DFT results

formula  space group  system  method  volume per atom [Å³ per atom]  experiment
aluminum antimonate (AlSbO₄)  I4₁md  -  r²SCAN  10  -
Th₃GeSi₄  Fdd2  -  HSE06  22  -
Zn₈Ge₆IrTaO₂₄  P1̄  -  r2SCANh  10  -
sodium silicide (NaSi)  P4₂/nmc  -  r2SCAN+rVV10  23  NaSi (C2/c): volume = 24.23 Å³/atom (293 K, diffraction)
PdAlSi  F4̄3m  -  r²SCAN  16  -
Na3Sr24Ca46P47  P31m  -  LAK  29  -
Li₃Sr₃MgGa₅Al₈N₁₆  P1  -  r²SCAN  12  -
TiGeO₄  Pmn2₁  -  r²SCAN  10  -
Sc₃Ni₇B₂  P6₃/mmc  -  PBEsol  12  -
SbSeCl  P3̄  no spin  r2SCAN+D4  29  -
FeCo₃Pt₂  P2/c  -  r²SCAN  13  -
Hg₂(HF)(OH)₂F₂  P2₁  -  r2SCAN+rVV10  12  -